Simulation summary

With HSE06@PBE, we obtain for rhombohedral S1 Se1 W1 (R3m) a calculated band-gap energy of 1.24 eV. In the lab, S1 Se1 W1 (R3m) shows an optical gap of 1.77 eV (film, 1 layer, 295 K, micro-photoluminescence peak). Calculations on a (1 0 0)-oriented surface of orthorhombic Mo2 W5 (Fmmm) (6.3-Å-thick slab) with EAM (force field) yield a surface formation energy of 2.84 J/m2. With vdW-DF-C09, we obtain for a two-dimensional structure of orthorhombic La1 Lu1 Te6 (Amm2) (1 monolayer) an electron work function of 5.09 eV. Calculations on substitutional tin on the antimony site (Sn_{Sb}) in trigonal In3 P2 Sb1 (P3m1) (1 out of 4) with DFT (PBEsol) (remark: doubtful: the moment doesn't fit the electron count, so bands are partly filled on this k-mesh) yield a net spin magnetization integrated over the cell of 0.664 μB and a highest spin magnetic moment among all atomic sites of 0.123 μB. With DFT (PBE), we obtain for monoclinic Ag5 Mg2 (C2/m) a volume of 18.0 A^3/atom. Calculations on the (11-20) surface of rhombohedral GeSe (R3m) (3.9 Å film) with HSE06@PBE yield an E_vac − E_VBM of 5.34 eV. As measured, GeSe (orthorhombic layered, Pnma) has an ionisation energy of 5.48 eV (XPS). With DFT (PBE), we obtain for rutile IrO2 a volume of 10.8 A^3/atom. When it is measured, the volume is 10.68 Å³/atom (diffraction). With r2SCAN meta-GGA, we obtain for substitutional carbon on the nitrogen site (C_{N}) (next to 6 Ti) in tetragonal Hf1 N4 Ti3 (P4/mmm) (doped with 25% carbon) an electronic density of states near the Fermi level (within about 0.4 eV) of 0.332 states/eV per atom.